Crystal & Space group & Functional & Result & observed \\
\hline
cubic double perovskite Ba2ScTaO6 & - & DD-r2SCANH & theoretical VBM–CBM gap 5.34 eV & band gap = 4.66 eV (powder, diffuse reflectance) \\
VFeCoGe & P4mm, tetragonal & TM & DOS within ~0.2 eV of E_F 0.557 states/eV per atom; avg. Fermi velocity v_F 1.906 10⁵ m/s; spin polarization near the Fermi level 81.73 %; maximum site-projected spin moment 0.977 μ_B & - \\